DFT results

PBEsol predicts that IrO2 in P42/mnm has a cell volume per atom of 10.5 Å³ per atom. Experiment gives it a volume of 10.68 Å³/atom (diffraction).
B3LYP predicts that minium (Pb3O4) has a cell volume per atom of 19.9 Å³ per atom. In experiments on it, the volume is 18.20 Å³/atom (293 K, diffraction).
HSE06+D3 predicts that B2 ZrCo has a cell volume per atom of 16.2 Å³ per atom. In the lab, it shows a volume of 16.29 Å³/atom (diffraction).
B3LYP gives Li2In2GeS6 in Cc, no. 9 a cell volume per atom of 24.4 Å³ per atom. When it is measured, the volume is 22.29 Å³/atom (296 K, diffraction).
MS2 gives PbVO2(SeO3)F in Pbca, no. 61 a cell volume per atom of 14.4 Å³ per atom. Experimentally, it has a volume of 14.46 Å³/atom (293 K, diffraction).
r²SCAN-L predicts that Au2HfAl in Fm-3m, no. 225 has a cell volume per atom of 18.0 Å³ per atom.
rVV10 gives CsTbCdSe3 in Cmcm a cell volume per atom of 32.0 Å³ per atom. As measured, it has a volume of 31.23 Å³/atom (153 K, diffraction).
HSE06 gives trigonal CsNO3 a cell volume per atom of 18.5 Å³ per atom. Experiment gives it a volume of 17.70 Å³/atom (diffraction).
optB86b-vdW predicts that Sr2Bi2O5 in Pnma, no. 62 has a cell volume per atom of 18.8 Å³ per atom.
optB86b-vdW gives pyrochlore Y2Ti2O7 in Fd-3m, no. 227 a cell volume per atom of 11.7 Å³ per atom. When it is measured, the volume is 11.70 Å³/atom (293 K, diffraction).
BLYP gives B2 MgAg in Pm-3m, no. 221 a cell volume per atom of 19.3 Å³ per atom. In the lab, MgAg (Pm-3m) shows a volume of 18.00 Å³/atom (diffraction).
HSE06 gives defect chalcopyrite HgIn2Te4 a cell volume per atom of 36.2 Å³ per atom. When it is measured, the volume is 33.81 Å³/atom (diffraction).
r²SCAN+D4 gives ZnSnSb2 in I-42d, no. 122 a cell volume per atom of 31.2 Å³ per atom.
MS2 gives rock-salt CsH in Fm-3m a cell volume per atom of 32.6 Å³ per atom. Measurements on it find a volume of 32.40 Å³/atom (diffraction).
SCAN gives PbB4O7 in Pmn21, no. 31 a cell volume per atom of 8.5 Å³ per atom. In the lab, it shows a volume of 8.58 Å³/atom (293 K, diffraction).
r²SCAN-L predicts that orthorhombic PbCl2 has a cell volume per atom of 26.6 Å³ per atom. Experiment gives it a volume of 25.91 Å³/atom (diffraction).
RPBE predicts that WB4 in P63/mmc has a cell volume per atom of 8.4 Å³ per atom.
LAK predicts that ferroelectric NaNO2 has a cell volume per atom of 12.4 Å³ per atom. Experimentally, it has a volume of 13.83 Å³/atom (diffraction).
r²SCAN+D3 predicts that Fe3Si in Fm-3m has a cell volume per atom of 10.9 Å³ per atom. In the lab, Fe3Si (Fm-3m) shows a volume of 11.34 Å³/atom (diffraction).
LDA gives PrLuSe3 in Cmcm, no. 63 a cell volume per atom of 24.7 Å³ per atom. Experimentally, it has a volume of 25.67 Å³/atom (193 K, diffraction).
vdW-DF3-opt2 gives rock-salt MnO in Fm-3m, no. 225 a cell volume per atom of 10.6 Å³ per atom. In experiments on it, the volume is 10.97 Å³/atom (diffraction).
r²SCANh predicts that cyanospinel K2Zn(CN)4 has a cell volume per atom of 22.2 Å³ per atom. When it is measured, the volume is 22.41 Å³/atom (diffraction).
HSE06 gives A15 V3Ge a cell volume per atom of 13.4 Å³ per atom. Experiment gives it a volume of 13.69 Å³/atom (diffraction).
r²SCAN gives α-BaZn2As2 in Pnma a cell volume per atom of 23.2 Å³ per atom. When it is measured, the volume is 23.19 Å³/atom (diffraction).